Simulation summary

As measured, GaLiSe2 (Pna21) has a band gap of 3.66 eV (at 80 K, from the optical absorption edge, on a single crystal). With HSEsol, we obtain for orthorhombic GaLiSe2 (Pna2_1) a theoretical minimum vertical gap between the valence and conduction bands of 3.22 eV.

Measurements on EuTe (Fm-3m) find a band gap of 2.0 eV (4f-5d, optical spectroscopy). Calculations on rock-salt EuTe (Fm-3m) with PBE+D3 yield a theoretical E_gap of 0.00 eV.

In the lab, BaO2 (I4/mmm) shows a volume of 16.33 Å³/atom (diffraction). With r²SCAN, we obtain for tetragonal BaO2 a mean atomic volume of 16.6 Å3/atom.

Experiment gives PtS (P42/mmc) a formation enthalpy of -81.671 kJ/mol, or -0.42323 eV/atom (298 K). With r2SCANh, we obtain for PtS (P42/mmc) a formation enthalpy of -0.62 eV per atom.